First-principles data

wurtzite InP; PBEsol; compression modulus: 67 GPa [measured: InP (F-43m): bulk modulus = 71 GPa (from measured elastic constants)]
MoP (P-6m2); r2SCAN; electronic density of states near the Fermi level (within about 0.2 eV): 0.372 states/eV per atom; Fermi velocity averaged over the Fermi surface: 6.397 10⁵ m/s; free-carrier plasma energy averaged over all directions: 5.503 eV; basal-plane Drude plasma energy ħω_p: 5.183 eV; ħω_p,c: 6.092 eV; (ρλ)_avg over directions: 11.45 10⁻¹⁶ Ω m²